Within DFT (LDA), SrCa5O6 [#12] (under biaxial strain of -0.5% in the (001) plane) is found to have a theoretical band gap of 3.36 eV.
Ta2Al3 [#43] was studied in hybrid DFT (HSE06), where its theoretical band gap equals 0.00 eV.
BaS3 [P-421m] (+1.5% biaxial strain in the (001) plane, other dimensions held) was studied in revPBE0, where its theoretical band gap equals 3.25 eV. Experimentally, BaS3 (P-421m) has a band gap of 2.51 eV (nanostructure, diffuse reflectance).
Within hybrid DFT (HSE06), hafnon (hafnium silicate) (under biaxial strain of +2% in the (001) plane) is found to have a theoretical band gap of 6.98 eV. Experimentally, unstrained HfSiO4 (amorphous) has a band gap of 6.0 eV.
Within LMBJ, CaLa2SnO6 [#146] is found to have a theoretical band gap of 4.62 eV.
Within DFT (LDA), ZnAlGaSe3Te [P1] is found to have a theoretical band gap of 1.54 eV.
Nb3VSn2 [#38] was studied in optB86b-vdW, where its theoretical band gap equals 0.00 eV.
Within DFT (LDA), Pd2In3 [#164] (uniaxial [0001] strain of -1.2%) is found to have a theoretical band gap of 0.00 eV.
Within GW (G₀W₀@PBEsol), Li4AgCl5 [R3m] (-1% uniaxial strain along [1-100]) is found to have a theoretical band gap of 4.89 eV.
Ru2AgCu3 [#38] (under 3 GPa) was studied in AM05, where its theoretical band gap equals 0.00 eV.
Within DD-r2SCANH, ε-bismuth oxide (under biaxial strain of -3% in the (100) plane) is found to have a theoretical band gap of 3.65 eV. Experimentally, unstrained Bi2O3 (α, monoclinic, P21/c) has a band gap of 2.8 eV.
AlB3P4 [#8] (under biaxial strain of -0.8% in the (010) plane) was studied in DFT-PBEsol, where its theoretical band gap equals 0.38 eV.
Within HISS+SOC, MgAu2Sn [#225] is found to have a theoretical band gap of 0.00 eV.
MoPt2-type VPt2 [Immm] (-2.25% biaxial strain in the (010) plane, other dimensions held) was studied in HSEsol, where its theoretical band gap equals 0.00 eV.
K2Pd3Se4 [Fmmm] was studied in hybrid DFT (HSE06), where its theoretical band gap equals 1.53 eV.
Within DFT (LDA), Hf2GaN [#194] is found to have a theoretical band gap of 0.00 eV.
Within hybrid DFT (HSE06), MgIn2HfO6 [#146] (uniaxial [11-20] strain of -4.5%) is found to have a theoretical band gap of 4.23 eV.
Within hybrid DFT (HSE06), Cd2HgSe3 [#9] is found to have a theoretical band gap of 0.93 eV.
ZnTaN2 [#123] (with the lattice vectors of MgTaN2) was studied in hybrid DFT (HSE06), where its theoretical band gap equals 0.00 eV.
In2Al2PAs3 [P-4m2] (on the lattice of In2Al2PSb3) was studied in DFT (r2SCAN), where its theoretical band gap equals 0.23 eV.
Within evGW0@r2SCAN, MnAl2S2Se2 [#1] is found to have a theoretical band gap of 4.16 eV.
Within hybrid DFT (HSE06), Sr3Ti2PbO9 [P-3m1] is found to have a theoretical band gap of 3.96 eV.
Within BLYP, BaAlSiF [#129] is found to have a theoretical band gap of 0.00 eV.
Within DFT (r2SCAN), ordered Cs0.25Rb0.25Li0.5I [#44] (under biaxial strain of +1% in the (100) plane) is found to have a theoretical band gap of 4.36 eV.